DFT results

Compound  Space group  experimental value  Theory  Result
K2Mg(CO3)2  R-3m  -  BEEF-vdW  elastic constant C33 54.3 GPa; elastic constant C44 12.4 GPa; elastic constant C66 49.7 GPa
monoclinic ZnBa2Si2O7  C2/c  -  r2SCAN+D3  theoretical band gap 4.84 eV
tetragonal IrEuGe3  I4mm  -  DFT-LDA  spin moment of Eu 6.65 μB
monoclinic Ta2Ba3Se9  P21/c  band gap 1.6 eV (monoclinic Ba3TM2Se9 type, powder, 298 K, UV-vis diffuse reflectance)  r2SCAN+D4  theoretical band gap 1.56 eV